formula & symmetry & measured & method & enthalpy of formation [eV/atom] \\
\hline
BaS8 & C2 & - & r2SCAN & -0.5 \\
Be4S5V & P3m1 & - & r²SCAN+rVV10 & -1.2 \\
Be3S2Se & Cmc21 & - & HSE06 & -1.1 \\
rhombohedral bismuth triiodide & R-3 & formation enthalpy -150 kJ/mol (at 298 K) & r²SCAN+D4 & -0.5 \\
CsNbO13Ti3Zr2 & P-1 & - & r²SCANh & -3.3 \\
Cd3Cu9PbS13Sb3 & R3 & - & HSE06 & -0.4 \\
B5Be6CsNa2O15 & C2 & - & r2SCAN & -2.7 \\
AgB3Mg2 & P-3m1 & - & r2SCAN & -0.1 \\
BeNi4Si & P4mm & - & r2SCAN & -0.4 \\
B6IrOs2 & Pmmn & - & r2SCAN & -0.2 \\
CuSi2Y & Cmcm & - & r²SCAN+rVV10 & -0.6 \\
r-boron monosulfide & R-3m & - & r²SCAN+rVV10 & -0.5 \\